Crystal; Space group; Case; Method; Remark; Result; experiment
SnGeSi4; Imm2, No. 44; (010) surface, 18.0 Å film with H-terminated surfaces; LDA; -; valence band maximum below the vacuum level 4.11 eV; -
HFeSe2; Pnma, No. 62; -; PBEsol; -; E_f -0.17 eV/atom; -
LuCu4Al8; Immm, No. 71; neutral point defect V_Al (14-fold site), calculated in a cell of 26 atoms; r2SCAN; -; electronic density of states near the Fermi level (within about 0.4 eV) 0.247 states/eV per atom; -
Ag3Cl2F; I4/mmm, No. 139; -; PBE; -; m_e* 0.32 m0; -
Ga3Al2AsSb4; Imm2; -; PBEsol; -; "polycrystalline shear modulus in the Voigt-Reuss-Hill approximation 31.77 GPa; E_Hill 80.05 GPa"; -
ZrSSe; Imma, No. 74; (110) surface, 8.0 Å slab; PET-OMat-S (machine-learned potential); -; surface energy σ 0.40 J/m2; -
GaNbO4; C2/m, No. 12; (100) surface, 17.9 Å slab; LDA; -; valence band maximum below the vacuum level 7.93 eV; -
In5AlN4As2; Cm, No. 8; -; PET-MAD-S 1.6 (machine-learned potential); -; incompressibility 101 GPa; -
PbI2; P63mc; neutral Pb vacancy (site 1 of 2), 36-atom cell; PBE+D3(BJ); -; "average nearest-neighbor outward relaxation at the defect site -0.101 Å; greatest distance moved by any host atom 0.151 Å"; -
TiSiC2; P6_3mc, No. 186; point defect Bi_Ti, doped with 12.5% bismuth; PBE; -; "computed maximum gap around the Fermi energy 1.055 eV; computed HOMO-LUMO gap 0.000 eV"; -
PdPtSbBi; P3m1, No. 156; (11-20) surface, 4.2 Å slab; BLYP; -; work function φ 3.47 eV; -
ZrTiSe2Te2; Pm, No. 6; point defect Cl_Se (next to 2 Ti and 1 Zr), substitution level 1/8; optB88-vdW; -; electronic density of states near the Fermi level (within about 0.4 eV) 0.402 states/eV per atom; -
ZnSe; -; (110) surface, 18.3 Å slab; HSE06@PBE; -; CBM depth below vacuum 3.92 eV; electron affinity = 4.12 eV ((110) face, photoemission ionisation energy minus band gap)
LaCu2Ge2; I4/mmm, No. 139; (100) surface, 8.4 Å slab; PBE; -; computed VBM–CBM gap 0.00 eV; -
ZnTe; -; (110) surface, 8.7 Å slab; PBEsol; -; valence band maximum below the vacuum level 5.23 eV; ionisation energy = 5.76 eV ((110) face)
LiC; Immm, No. 71; (010) surface, 12.0 Å slab; r2SCAN; -; computed minimum vertical band gap 3.205 eV; -
Ti8C5; R-3m; neutral Ti interstitial, 26-atom cell; r2SCAN; -; electronic density of states near the Fermi level (within about 0.4 eV) 0.490 states/eV per atom; -
ScAl2In3N6; P2/m, No. 10; -; r2SCAN; -; m_e* 0.20 m0; -
GaAl7P8; Pm, No. 6; point defect As_P (site 4 of 6), substitution level 1/16; r2SCAN; -; "a-axis lattice constant 6.367 Å; b-axis lattice constant 7.744 Å; c-axis length 6.706 Å; average bond length at the dopant site (4 nearest neighbors) 2.437 Å; relative change in mean atomic volume 0.667 %"; -
NaNO2; Imm2, No. 44; (010) surface, 13.6 Å slab; PBE0@PBE; -; CBM depth below vacuum 3.32 eV; -
Pb3ZrTi2O9; P4mm, No. 99; neutral point defect V_O (site 6 of 6), calculated in a cell of 30 atoms; PBE+U; doubtful; "total spin magnetic moment of the cell 0.223 μ_B; largest local magnetic moment (spin contribution) 0.638 μ_B"; -
LaVGe3; P63/mmc; K substituting for La, 1 in 6; r2SCAN; -; "a-axis lattice constant 6.266 Å; c-axis length 5.683 Å; average bond length at the dopant site (12 nearest neighbors) 3.165 Å; relative change in mean atomic volume 0.227 %"; -
HfTiMo2Si4; C2/m, No. 12; -; PBEsol; -; electronic density of states near the Fermi level (within about 0.2 eV) 0.297 states/eV per atom; -
GeSi2N4; R3m, No. 160; neutral point defect Si_Ge (6-fold site), calculated in a cell of 28 atoms; PBE; -; "average nearest-neighbor outward relaxation at the defect site -0.067 Å; greatest distance moved by any host atom 0.071 Å"; -
HfZrO4; P2_1, No. 4; -; PBE; -; computed minimum vertical band gap 4.163 eV; -
hexagonal WO3; P6/mmm; -; PBEsol; doubtful: it includes the strain energy of another functional's geometry; E_f -2.14 eV/atom; WO3 (P21/c): formation enthalpy = -195.7 kcal/mol (298 K)
orthorhombic perovskite BaTiO3; -; point defect Sr_Ba, substitution level 1/8; LDA; -; "a-axis lattice constant 3.918 Å; b-axis lattice constant 5.570 Å; c-axis length 5.579 Å; average bond length at the dopant site (12 nearest neighbors) 2.752 Å; relative change in mean atomic volume -0.800 %"; -
SnSi3CGe3; Cm, No. 8; (010) surface, 3.8 Å slab; PBE; -; valence band maximum below the vacuum level 4.89 eV; -
SnGe3TeSe3; Pm, No. 6; neutral point defect V_Se (next to 3 Ge), calculated in a cell of 32 atoms; HSE06@PBE; -; "computed maximum gap around the Fermi energy 0.763 eV; computed HOMO-LUMO gap 0.763 eV"; -
HfMoC; P3m1, No. 156; (11-20) surface, 7.8 Å slab; PBE; -; work function φ 3.40 eV; -
WMoC2; P-3m1; S substituting for C, 1 in 18; PBE; -; electronic density of states near the Fermi level (within about 0.4 eV) 0.273 states/eV per atom; -
HfZr3S8; P-3m1, No. 164; two-dimensional crystal, 1 ML; LDA; -; CBM depth below vacuum 5.58 eV; -